Calculated properties

Within HSE06 hybrid DFT, grossular (Ca3Al2Si3O12) is found to have a computed bandgap of 7.07 eV.
NaNO2 (Imm2) was studied in HSE06 hybrid DFT, where its computed bandgap equals 4.40 eV. As measured, it has an optical gap of 3.14 eV (293 K).
Within r2SCAN+rVV10, α-BaZn2As2 (Pnma) is found to have a computed bandgap of 0.46 eV. Measurements on BaZn2As2 (tetragonal ThCr2Si2-type (beta), I4/mmm) find a band gap of 0.23 eV (ceramic, four-probe dc conductivity).
Ba4SrHf5O15 (R-3m) was studied in r2SCAN meta-GGA, where its computed bandgap equals 4.22 eV.
monoclinic Sr5P8 (C2/m, #12) was studied in TASK, where its computed bandgap equals 1.97 eV.
Within HSE06 hybrid DFT, tetragonal CuZn2BO4 (I-42m, #121) is found to have a computed bandgap of 1.78 eV.
SbPS4 (P-1) was studied in HSE06 hybrid DFT, where its computed bandgap equals 2.75 eV.
Within HSE06 hybrid DFT, wurtzite gallium phosphide (P6_3mc, #186) is found to have a computed bandgap of 2.17 eV. In experiments on GaP (P63mc), the band gap is 2.19 eV (nanostructure, film, 10 K, photoluminescence excitation).
Within G0W0 with spin-orbit coupling, orthorhombic Nb2AsO6F (Imma, #74) is found to have a computed bandgap of 2.89 eV.
Sc4CdZn3 (P4/mmm) was studied in r2SCAN meta-GGA, where its computed bandgap equals 0.00 eV.
orthorhombic magnesium orthosilicate (Mg2SiO4) (Cmc2_1, #36) was studied in HSE06 hybrid DFT, where its computed bandgap equals 6.75 eV. When Mg2SiO4 (forsterite, Pnma) is measured, the band gap is 8.8 eV (298 K, approximate value).
tetragonal ordered Mg0.5Hg0.5SiAs2 (I-4, #82) was studied in r2SCANh, where its computed bandgap equals 1.64 eV.
CsCu5S3 (Pmma) was studied in an optimally tuned hybrid with spin-orbit coupling, where its computed bandgap equals 1.40 eV. When it is measured, the band gap is 1.41 eV (UV-vis diffuse reflectance).
Within HSE06 hybrid DFT, hexagonal BaPb3O4 (P-62c, #190) is found to have a computed bandgap of 2.95 eV.
Within r2SCAN meta-GGA, BaY2ZnO5 (I4/mcm) is found to have a computed bandgap of 3.82 eV.
Within HSE06+D3, trigonal zirconium disulfide (ZrS2) (P-3m1, #164) is found to have a computed bandgap of 1.38 eV. In experiments on ZrS2 (P-3m1), the band gap is 1.68 eV (C6, indirect).
Within r2SCAN+rVV10, monoclinic ZrHSe (Cm, #8) is found to have a computed bandgap of 0.00 eV.
monoclinic tin(II) oxalate (SnC2O4) (C2/c, #15) was studied in an optimally tuned hybrid with spin-orbit coupling, where its computed bandgap equals 5.50 eV.
tetragonal Cu2GaBS4 (I-4, #82) was studied in DD-RSH-CAM with spin-orbit coupling, where its computed bandgap equals 3.53 eV.
Within HSE06 hybrid DFT, trigonal InSiS3 (P-31m, #162) is found to have a computed bandgap of 2.23 eV.
Within rev-vdW-DF2, trigonal La2PI2 (P-3m1, #164) is found to have a computed bandgap of 0.00 eV.
HoCo2Ge2 (I4/mmm) was studied in r2SCAN meta-GGA (remark: 4f levels left out), where its computed bandgap equals 0.00 eV.
Cu2SiSeS2 (Imm2) was studied in HSE06 hybrid DFT, where its computed bandgap equals 1.31 eV.
trigonal GaSiO3 (P-31m, #162) was studied in HSE06 hybrid DFT, where its computed bandgap equals 5.52 eV.